Simulation summary

| compound | space group | system | method | remark | result | observed |
|---|---|---|---|---|---|---|
| Y<sub>3</sub>Sb<sub>2</sub>P | Immm, no. 71 | - | DFT-PBEsol | - | E<sub>f</sub> -1.31 eV per atom | - |
| Ti<sub>3</sub>Pd<sub>5</sub> (110) surface | P4/mmm, no. 123 | 7.0-Å-thick slab | DFT-PBE | - | average DOS within approximately ±0.2 eV of the Fermi level 0.902 states/eV per atom | - |
| C | - | B<sub>C</sub> in a sheet, substitution level 1/32 | RPBE | doubtful: it includes the strain energy of another functional's geometry | energy of substitution 1.17 eV | - |
| NbO | Pm-3m, no. 221 | neutral V<sub>Nb</sub>, 24-site supercell | DFT-PBEsol | - | average DOS within approximately ±0.4 eV of the Fermi level 0.369 states/eV per atom | - |
| Ni2SiGe | Pmc21 | (010) surface, 11.5 Å film | DFT (r2SCAN) | - | work function 4.38 eV | - |
| scheelite-type RbTcO<sub>4</sub> | - | - | DFT-PBEsol | - | a-axis length 5.821 Å; cell length c 13.10 Å; volumetric mass density 3.703 g/cm3; mean nearest-neighbor separation 1.912 Å; minimum nearest-neighbour distance 1.712 Å | a = 5.758, c = 13.54 Å (diffraction) |
| YNbO<sub>4</sub> | P2/c, no. 13 | - | HSE06@PBE | - | calculated E<sub>g</sub> (direct) 5.770 eV | YNbO4 (C2/c): band gap 4.1 eV (powder, absorption edge and luminescence excitation) |
| HfCoSi | F-43m | Zr substituting for Hf, 1 in 8 | PET-OMat-S (machine-learned potential) | - | energy of substitution -0.02 eV | - |
| 2H-SiC | P63mc | Fe substituting for Si, 1 in 18 | DFT (r2SCAN) | - | a-axis length 3.081 Å; cell length c 5.071 Å; ⟨d<sub>NN</sub>⟩ (dopant site, 4-fold coordination) 1.980 Å; ΔV/V (per-atom volumes) 0.882 % | - |
| NbMo<sub>2</sub> (100) surface | Fmmm, no. 69 | 8.0-Å-thick slab | PET-OMAD-S (machine-learned potential) | - | γ<sub>surf</sub> 3.27 J m-2 | - |
| WMoSTe<sub>3</sub> | P3m1, no. 156 | I<sub>Te</sub> (site 3 of 3), 8.33% I doping | DFT (LDA) | - | calculated highest occupied to lowest unoccupied eigenvalue gap 0.000 eV | - |
| LiCrPBr (11-20) surface | P3m1, no. 156 | 3.5-Å-thick slab | DFT-PBEsol | - | largest local spin magnetic moment μ<sub>spin</sub> 2.942 Bohr magnetons | - |